First-principles data

Crystal & Symmetry & System & Theory & Result & lab value \\
\hline
CdGe$_{2}$Cl$_{6}$ & C2/m & - & LDA & formation energy -1.04 eV per atom & - \\
ordered AgIn$_{0.5}$Ga$_{0.5}$Te$_{2}$ & I$\bar{4}$ & external pressure of 4 GPa & GW (G₀W₀@HSE06) & theoretical smallest direct gap 1.591 eV & AgIn0.5Ga0.5Te2 (alloy, I-42d): band gap = 1.12 eV (film, 295 K, optical absorption edge) \\